Calculated properties

compound & symmetry & system & theory & remark & result & measured \\
\hline
tetragonal In4Te & P-421c, tetragonal & - & PBE & - & density of states N(E) averaged over approximately EF ± 0.2 eV 0.517 states/eV per atom & - \\
trigonal CoRu2 & P-3m1, trigonal & on the lattice of CoAl2 & r²SCAN & - & density of states N(E) averaged over approximately EF ± 0.2 eV 1.122 states/eV per atom; average Fermi velocity 4.379 10⁵ m/s; spin polarization P close to the Fermi level -18.73 %; largest local magnetic moment (spin contribution) 1.989 Bohr magnetons & - \\
orthorhombic MnFe2Pt & Pmm2, orthorhombic & +3% biaxial strain in the (100) plane, other dimensions held & PBE & - & density of states N(E) averaged over approximately EF ± 0.2 eV 0.776 states/eV per atom; spin polarization P close to the Fermi level -43.93 %; largest local magnetic moment (spin contribution) 3.519 Bohr magnetons & - \\
SrCa6Cd & P4/mmm & -1.6% biaxial strain in the (001) plane & PBEsol & - & density of states N(E) averaged over approximately EF ± 0.2 eV 1.137 states/eV per atom; strain energy per atom 1.285 meV per atom; avg. in-plane stress (+ = tension) -0.263 GPa & - \\
orthorhombic IrPt2 & Immm, orthorhombic & - & PBE & doubtful: the average over energy may be far from the value at the Fermi level itself, and can even change the other way & density of states N(E) averaged over approximately EF ± 0.2 eV 1.726 states/eV per atom & - \\
hexagonal SbNbTe4 & P-6m2, hexagonal & - & PBE+D3(BJ) & - & density of states N(E) averaged over approximately EF ± 0.2 eV 0.885 states/eV per atom & - \\
hexagonal LaCo5 & P6/mmm, hexagonal & on the lattice of LaPt5 & PBEsol & doubtful & density of states N(E) averaged over approximately EF ± 0.2 eV 2.019 states/eV per atom & - \\
Sn2S2SeTe & P3m1 & +2% biaxial strain in the (0001) plane & r2SCAN+rVV10 & - & density of states N(E) averaged over approximately EF ± 0.2 eV 0.211 states/eV per atom & - \\
rhombohedral AlBNSb & R3m, rhombohedral & - & r²SCAN & - & density of states N(E) averaged over approximately EF ± 0.2 eV 0.119 states/eV per atom & - \\
rhombohedral HfWCGe & R3m, rhombohedral & on the lattice of HfWCSi & PBE & - & density of states N(E) averaged over approximately EF ± 0.2 eV 0.356 states/eV per atom; average Fermi velocity 4.412 10⁵ m/s & - \\
bcc vanadium & - & at 10 GPa & PBE & - & density of states N(E) averaged over approximately EF ± 0.2 eV 1.682 states/eV per atom; average Fermi velocity 4.145 10⁵ m/s; Drude ħω_p (rms average over x, y and z) 8.518 eV; directionally averaged resistivity–mean free path product 3.336 10⁻¹⁶ Ω m² & V (Im-3m) at ambient pressure: plasma energy = 4.9 eV (295 K, Drude fit) \\
rock-salt scandium antimonide & Fm-3m, cubic & - & optB88-vdW & - & density of states N(E) averaged over approximately EF ± 0.2 eV 0.169 states/eV per atom; average Fermi velocity 6.350 10⁵ m/s; VRH shear modulus G 38.88 GPa; isotropic Young's modulus in the Voigt–Reuss–Hill (VRH) scheme 98.22 GPa; C11 158.4 GPa; C12 24.42 GPa & - \\
orthorhombic TaTiN2 & Imm2, orthorhombic & +2% biaxial strain in the (010) plane & PBEsol & - & density of states N(E) averaged over approximately EF ± 0.2 eV 0.709 states/eV per atom; average Fermi velocity 2.368 10⁵ m/s; strain energy per atom 17.95 meV per atom; avg. in-plane stress (+ = tension) 13.59 GPa & - \\
tetragonal CuBeP & P4/nmm, tetragonal & - & PBE & - & density of states N(E) averaged over approximately EF ± 0.2 eV 0.160 states/eV per atom & - \\
MnP-type platinum silicide & - & +2% uniaxial strain along [010] & revPBE & - & density of states N(E) averaged over approximately EF ± 0.2 eV 0.223 states/eV per atom & - \\
rhombohedral InNbCGe & R3m, rhombohedral & - & LDA & - & density of states N(E) averaged over approximately EF ± 0.2 eV 0.452 states/eV per atom; average Fermi velocity 5.653 10⁵ m/s & - \\
B2 GdAg & - & - & r2SCAN+rVV10 & - & density of states N(E) averaged over approximately EF ± 0.2 eV 1.029 states/eV per atom; average Fermi velocity 4.363 10⁵ m/s; spin polarization P close to the Fermi level 26.33 %; largest local magnetic moment (spin contribution) 7.258 Bohr magnetons & - \\
PtTe2 & P-3m1 & +2% biaxial strain in the (10-10) plane, other dimensions held & PBE+D3(BJ) & - & density of states N(E) averaged over approximately EF ± 0.2 eV 0.428 states/eV per atom; strain energy per atom 9.388 meV per atom; avg. in-plane stress (+ = tension) 2.987 GPa & - \\
epsilon-Cu3Sn & Pmmn, orthorhombic & -3% uniaxial strain along [001] & PBE & - & density of states N(E) averaged over approximately EF ± 0.2 eV 0.255 states/eV per atom & - \\
L10 AuAg & P4/mmm, tetragonal & - & MS2 & doubtful: the k-mesh, or the interpolation on it, may be too coarse & density of states N(E) averaged over approximately EF ± 0.2 eV 0.240 states/eV per atom & - \\
trigonal FeCoMn & P3m1, trigonal & - & PBEsol & doubtful & density of states N(E) averaged over approximately EF ± 0.2 eV 1.374 states/eV per atom; average Fermi velocity 2.914 10⁵ m/s; spin polarization P close to the Fermi level -3.36 %; largest local magnetic moment (spin contribution) 0.741 Bohr magnetons; Drude ħω_p (rms average over x, y and z) 6.265 eV; intraband plasma frequency ωp (E ∥ ab) 6.930 eV & - \\
orthorhombic CoCu3 & Cmmm, orthorhombic & - & PW91 & - & density of states N(E) averaged over approximately EF ± 0.2 eV 0.662 states/eV per atom; average Fermi velocity 3.499 10⁵ m/s; spin polarization P close to the Fermi level -45.19 %; largest local magnetic moment (spin contribution) 1.266 Bohr magnetons & - \\
tetragonal ZnSbBiS & P4/nmm, tetragonal & at 3 GPa & LDA & - & density of states N(E) averaged over approximately EF ± 0.2 eV 0.204 states/eV per atom & - \\
orthorhombic TiPdSi2 & Pmc21, orthorhombic & -3.6% uniaxial strain along [001], other dimensions held & PBEsol & - & density of states N(E) averaged over approximately EF ± 0.2 eV 0.399 states/eV per atom; strain energy per atom 11.11 meV per atom; uniaxial stress σ (positive in tension) -7.064 GPa & - \\